Simulation summary

Calculations on SnGeSSe [Pmc2₁, No. 26] (under biaxial strain of -2% in the (001) plane) with HSE06@PBE yield a calculated smallest direct gap of 1.307 eV.

With HSE03, we obtain for cubic SrTiO₃ [Pm3̄m, No. 221] a calculated smallest direct gap of 3.460 eV. In experiments on it, the smallest direct gap is 3.75 eV (cubic perovskite, Γ-Γ).

Calculations on Cs₂Zn₃N₂Te [P6/mmm, No. 191] with AM05 yield a calculated smallest direct gap of 0.582 eV.

Calculations on Mo₄SSe₃Te₄ [Pm, No. 6] (-1.6% uniaxial deformation along [010]) with HSE06@PBE yield a calculated smallest direct gap of 1.350 eV.

Calculations on CsFeS₂ [Immm, No. 71] with PBE0 yield a calculated smallest direct gap of 3.582 eV and a largest spin moment on one atom of 3.571 μB.

Calculations on Bi₂O₂S [R3m, No. 160] with DFT (LDA) yield a calculated smallest direct gap of 1.493 eV.

With DFT-PBEsol, we obtain for Cd₃Be₃SSe₅ [P3m1, No. 156] a calculated smallest direct gap of 1.053 eV.

With HSE06@PBE, we obtain for InAlO₃ [R3, No. 146] ((0001) biaxial strain, ε∥ = +2.25%, ε⊥ = 0) a calculated smallest direct gap of 3.807 eV.

With revPBE, we obtain for Zn₂As₂O₇ [C2/m, No. 12] ((010) biaxial strain, ε∥ = +2%, ε⊥ = 0) a calculated smallest direct gap of 2.471 eV.

Calculations on Ba4HfO6 [R-3c] with hybrid DFT (HSE06) yield a calculated smallest direct gap of 4.573 eV.

With DFT-PBEsol, we obtain for NiAs₂ [C2/c, No. 15] a calculated smallest direct gap of 0.521 eV. Experimentally, NiAs2 (β, rammelsbergite, marcasite type, Pnnm) has a band gap of 0.05 eV (ceramic, thermal gap, approximate, from data at 400-500 K, resistivity vs temperature).

Calculations on TiO2 [P3121] with DFT-PBE yield a calculated smallest direct gap of 3.442 eV. When TiO2 (anatase, I41/amd) is measured, the smallest direct gap is 3.5 eV.

With HSEsol, we obtain for Sr₂ZrTiO₆ [I4/m, No. 87] a calculated smallest direct gap of 4.244 eV.

Calculations on InGa2Al3N6 [Cm] (+1% uniaxial strain along [001], other dimensions held) with HSE06@PBE yield a calculated smallest direct gap of 3.140 eV.

Calculations on wurtzite AlN (under 5 GPa) with DFT-PBEsol yield a calculated smallest direct gap of 4.271 eV. As measured, AlN (wurtzite, P63mc) at ambient pressure has a band gap of 6.2 eV (300 K, direct).

Calculations on lonsdaleite (C) [P6₃/mmc, No. 194] (under 8 GPa) with DFT-PBEsol yield a calculated smallest direct gap of 4.936 eV. When C (diamond, Fd-3m) at ambient pressure is measured, the smallest direct gap is 7.4 eV (298 K).

With hybrid DFT (HSE06), we obtain for TaMo₂ReS₈ [Pmm2, No. 25] a calculated smallest direct gap of 2.015 eV.

Calculations on MgF₂ [Pbcn, No. 60] with PBE+D3(BJ) yield a calculated smallest direct gap of 6.968 eV. Measurements on MgF2 (P42/mnm) find a band gap of 12.4 eV (reflectance).

With TPSS, we obtain for Ta₃VO₁₀ [Pm, No. 6] (lattice parameters set to Ta₃NbO₁₀ values) a calculated smallest direct gap of 2.168 eV.

With DFT-PBE, we obtain for rock-salt SrS a calculated smallest direct gap of 2.969 eV. Experiment gives it a smallest direct gap of 4.83 eV (NaCl structure, 2 K, at X).

Calculations on a freestanding sheet of ordered Sb₂S₀.₅Se₂.₅ with rVV10 yield a calculated smallest direct gap of 0.872 eV.

With r²SCAN+rVV10, we obtain for Li6Hf2S7 [C2/c] a calculated smallest direct gap of 2.258 eV.

Calculations on PbSiN₂ [P3m1, No. 156] with r²SCAN+D3(BJ) yield a calculated smallest direct gap of 1.480 eV.

With GW (G0W0@PBE), we obtain for rutile HfO₂ a calculated smallest direct gap of 5.702 eV. Experiment gives HfO2 (monoclinic, P21/c) a smallest direct gap of 5.61 eV (powder, 300 K, diffuse reflectance).

With DFT-PBE, we obtain for BaTiO₃ [I4/m, No. 87] a calculated smallest direct gap of 2.801 eV. In experiments on BaTiO3 (P4mm), the smallest direct gap is 3.05 eV (298 K, optical absorption).

With HSE06@PBE, we obtain for YCl₃ [P6₃/m, No. 176] (under 2 GPa) a calculated smallest direct gap of 5.585 eV.

Calculations on WS₂ [P6₃/mmc, No. 194] (under biaxial strain of +4.5% in the (0001) plane) with TASK yield a calculated smallest direct gap of 1.504 eV. When unstrained WS2 (P63/mmc) is measured, the smallest direct gap is 1.98 eV (300 K, A exciton transition energy, exciton binding not added).

With mBJ, we obtain for AlSc₅GaN₇ [Cm, No. 8] a calculated smallest direct gap of 2.027 eV.

With HSE06@PBE, we obtain for ordered W₀.₅Mo₀.₅O₃ [Imma, No. 74] (under biaxial strain of -1.5% in the (001) plane) a calculated smallest direct gap of 1.783 eV.

Calculations on PbSi₃C₄ [Cm, No. 8] (lattice parameters set to SnSi₃C₄ values) with PW91 yield a calculated smallest direct gap of 1.807 eV.

Calculations on marcasite-type RuP₂ with HSE06@PBE yield a calculated smallest direct gap of 1.701 eV.

Calculations on ScNbO4 [P-4m2] (at 8 GPa) with SCAN yield a calculated smallest direct gap of 2.514 eV. When ScNbO4 (P2/c) is measured, the optical gap is 4.8 eV (from a fit with excitons, not a Tauc plot, at room temperature, by diffuse reflectance, on a powder).